Calculated properties

* TaNbC2 [P-6m2]: DFT (PBEsol) volume per atom 11.0 Å3/atom
* YScO3 [R32]: AM05 volume per atom 12.9 Å3/atom
* tetrataenite (NiFe): CHGNet 0.3.0 (machine-learned potential) volume per atom 11.2 Å3/atom [expt.: volume = 11.49 Å³/atom (diffraction)]
* CoPtPdAg [Pmmm]: PET-OMat-S (machine-learned potential) volume per atom 15.1 Å3/atom
* Ta₂NbMoC₂ [P3m1]: DFT (PBEsol) volume per atom 13.3 Å3/atom
* ZrSn3Se8 [P-3m1], -1.5% uniaxial strain along [1-100]: SevenNet-l3i5+D3(BJ) (machine-learned potential) volume per atom 25.8 Å3/atom
* FeB₃N₄ [P-6m2], pressurized to 0.5 GPa: GFN1-xTB (tight binding) volume per atom 9.9 Å3/atom
* LiCo₃O₆ [C2/m]: DFT (PBEsol) volume per atom 9.7 Å3/atom
* HfSSe [P-3m1]: PBE+D3(BJ) volume per atom 22.9 Å3/atom
* B2 CoAl [Pm-3m]: AM05 volume per atom 11.3 Å3/atom
* ordered Ga₀.₇₅Al₀.₂₅N [P3m1]: PET-OMAD-S (machine-learned potential) volume per atom 11.2 Å3/atom
* PbMgSSe [R3m], pressurized to 6 GPa: PET-MAD-S 1.6 (machine-learned potential) volume per atom 24.6 Å3/atom
* Si2N2O [Cmc21], -3% biaxial strain in the (010) plane: DFT (PBE) volume per atom 11.6 Å3/atom [expt.: unstrained Si2N2O (Cmc21): volume = 11.82 Å³/atom (diffraction)]
* ordered Hf₀.₅Ti₀.₅Sn₀.₅Si₀.₅O₄ [I-4m2], pressurized to 16 GPa: SevenNet-0 (machine-learned potential) volume per atom 10.9 Å3/atom
* TiPtSi [Pnma]: DFT (PBEsol) volume per atom 14.5 Å3/atom
* PbBi₂HfO₆ [Pmm2]: DFT (PBEsol) volume per atom 17.0 Å3/atom
* TiSn₃S₇Se [P3m1]: rev-vdW-DF2 volume per atom 22.6 Å3/atom
* CuGaSTe [R3m]: PBEsol+D3(BJ) volume per atom 21.9 Å3/atom
* Sr₂HfPbO₆ [P4/mmm], pressurized to 6 GPa: DFT (PBEsol) volume per atom 13.9 Å3/atom
* RbCa₄AsO₃ [P-6m2], ε_[0001] = +1.6%, uniaxial: DFT (r2SCAN) volume per atom 24.8 Å3/atom
* K2NiF4-type Sr₂MoO₄: PET-OMat-S (machine-learned potential) volume per atom 14.9 Å3/atom
* ordered ZnS₀.₅Se₀.₅ [R-3m]: WC volume per atom 17.1 Å3/atom
* La₃Ni₂B₂N₃ [I4/mmm], -2.4% biaxial strain parallel to (001): DFT (r2SCAN) volume per atom 13.8 Å3/atom [expt.: unstrained La3Ni2B2N3 (I4/mmm): volume = 14.38 Å³/atom (diffraction)]
* InLiO [P4₂22]: MACE-MPA-0 (machine-learned potential) volume per atom 17.1 Å3/atom